Q: What does PBEsol+U give for AgZnPO$_4$ in I-4 (biaxially strained by -0.8% in the (001) plane)?
A: The strain energy is 0.292 meV per atom and the average in-plane stress (tensile positive) is -0.413 GPa.

Q: What does vdW-DF3-opt2 give for AlIn$_5$P$_6$ in P-31m?
A: The E$_{form}$ is 0.01 eV per atom.

Q: What does r2SCAN give for PdBi$_2$ in Cmce?
A: The average volume per atom is 25.8 Å³ per atom.
In experiments on PdBi2 (I4/mmm), the volume is 24.46 Å³/atom (diffraction).

Q: What does PET-OMat-S (machine-learned potential) give for In2Te in Cmcm?
A: The E$_{form}$ is -0.20 eV per atom.
In the lab, In2Te (phase not stated) shows a formation enthalpy of -19.1 kcal/mol (298 K).

Q: What does AM05 give for LiZnPO$_4$ in I-4 (remark: without LO-TO splitting)?
A: The highest phonon wavenumber at q = 0 (without LO–TO splitting) is 990 1/cm.

Task: estimate the r2SCAN result for Mg$_6$La$_4$CdAg in Fmm2.
Answer: electronic density of states near the Fermi level (within about 0.4 eV) 0.782 states/eV per atom

Task: estimate the HSE12s result for SrZrTeO6 in P312.
Answer: theoretical smallest direct gap 4.967 eV

Q: What does LDA give for ScSbO4 in Cmmm?
A: The effective mass of electrons is 0.36 m0.

Q: What does r2SCAN give for MnNi$_3$S$_4$ in P-43m (biaxially strained by -1.5% in the (110) plane)?
A: The ρ is 4.555 g/cm^3, the average nearest-neighbor distance ⟨d$_{NN}$⟩ is 2.154 Å, the shortest Mn–neighbor distance in the first coordination shell is 2.140 Å, the longest Mn–X distance (X = first-shell neighbor) is 2.142 Å and the strain perpendicular to the (110) plane is 1.347 %.

Q: What does GW (G0W0@r²SCAN) give for stannite CuZn2GaSe4 in I-42m?
A: The theoretical E$_{gap}$ is 1.53 eV.

Q: What does SevenNet-0 (machine-learned potential) give for CuGaSi$_2$O$_6$ in R32?
A: The compression modulus is 216 GPa.

Task: estimate the r2SCAN result for CaLaIrRuSn$_2$ in Pmm2.
Answer: average volume per atom 24.3 Å³ per atom